DFT results

PbSi3CGe3 (Pmm2), (100) plane strained biaxially by +2% by PBEsol → mean density of states in a window of roughly ±0.2 eV centred on EF 0.216 states/eV per atom, strain energy 7.964 meV/atom, half-trace of the in-plane stress tensor (compression negative) 3.269 GPa
CdSnO2 (P21/m), at 9 GPa by HSE06@PBE → calculated lowest direct bandgap 1.297 eV
15R-silicon carbide by PBEsol → lowest optical-branch frequency at the BZ center (negative for an imaginary mode) 161.4 cm⁻¹, direction-averaged optical dielectric constant 7.199, long-wavelength refractive index n∞ averaged over polarisation directions 2.683, ne − no 0.051 [experiment: electronic permittivity 6.52 (15R, in the basal plane, 300 K), refractive index 2.65 (15R, in the basal plane); SiC (15-layer polytype, R3m): size of the birefringence 0.0474 (doped, at 584 nm, interference fringes in a prism)]
AlInN2 (C2/m) by HSE06 → calculated E_gap 2.80 eV [experiment: Al0.5In0.5N (alloy, wurtzite, P63mc): optical gap 2.56 eV (film, sputtered on sapphire, degenerate n-type 10^20-10^21 cm-3, Burstein-Moss shifted)]
GaAl3AsSb3 (Cm), (100) plane strained biaxially by +1% by GLLB-SC → calculated E_gap 0.95 eV
hexagonal yttrium oxysulfide (P-3m1), (11-20) plane strained biaxially by +1% by PBE → reciprocal of the direction-averaged inverse hole effective mass 0.973 m₀, strain energy 2.009 meV/atom, half-trace of the in-plane stress tensor (compression negative) 2.015 GPa
MoTiCr2N4 (P2/m), fixed HfTiCr2N4 cell by r2SCAN (remark: doubtful) → net magnetic moment μ 0.43 μB per atom
Li3In (Fm-3m), ε_[110] = -1.5%, uniaxial by SevenNet-0 (machine-learned potential) → average volume per atom 18.5 A^3/atom
ZrBr (zirconium monobromide) (R-3m) by optB88-vdW → average volume per atom 25.4 A^3/atom [experiment: volume 24.86 Å³/atom (diffraction)]
CSi9 (I-4m2) by vdW-DF-cx (remark: doubtful) → mean density of states in a window of roughly ±0.2 eV centred on EF 0.045 states/eV per atom
RbBi2 (Fd-3m), +2% biaxial strain in the (001) plane by revPBE → calculated E_gap 0.00 eV [experiment: unstrained RbBi2 (Fd-3m): band gap 0 eV (a metal, no gap)]
ScFeGe (P-62m) by PBE → average volume per atom 16.0 A^3/atom